crystal; space group; system; method; remark; energy of formation [eV/atom]; measured
Hf2TaVS8; P3m1, #156; -; r2SCAN; doubtful: it includes the strain energy of another functional's geometry; -1.42; -
BaAg2; P6/mmm, #191; -; MS2; -; -0.20; -
Mo2Co5Ru; Amm2, #38; -; HSE06; doubtful: it includes the strain energy of another functional's geometry; 0.50; -
CCl4; Fdd2; -; rev-vdW-DF2; -; -0.28; -
CuZrPO5; C2/c, #15; -; r2SCAN; -; -2.57; -
Co2MnGa; P4/mmm, #123; P4/mmm chemical order, 67% hetero-pairs; SOGGA; doubtful: it includes the strain energy of another functional's geometry; -0.22; Co2MnGa (Fm-3m): formation enthalpy -120 kJ/mol (powder, 298 K, high-temperature direct synthesis calorimetry)
Sn3Ge3Se5Te; P4mm; -; PBEsol; -; -0.29; -
Pb2Sc2O5; C2/m; -; r²SCAN+rVV10; doubtful: it includes the strain energy of another functional's geometry; -2.63; -
RuCoPtPd; Pmmm; -; PBEsol; -; 0.16; -
Zr5CrN6; C2/m, #12; -; PBEsol; not the ground state; -1.64; -
Au2MgGeS4; Pmn21, #31; -; PET-OMat-S (machine-learned potential); -; -0.44; -
MnFe; P-6m2, #187; P-6m2 chemical order, 56% hetero-pairs; rev-vdW-DF2; doubtful: it includes the strain energy of another functional's geometry; 0.04; -
AgCu3Al8; C222, #21; -; MACE-MPA-0 (machine-learned potential); -; -0.09; -
Ti8LiPdZn2; I4/mmm, #139; -; PET-OMAD-S (machine-learned potential); -; -0.18; -
Pt4NiCu5; P4/mmm; -; r2SCAN; doubtful: it includes the strain energy of another functional's geometry; -0.10; -
Ta3As2; P4/m, #83; -; rSCAN; doubtful: it includes the strain energy of another functional's geometry; -0.47; -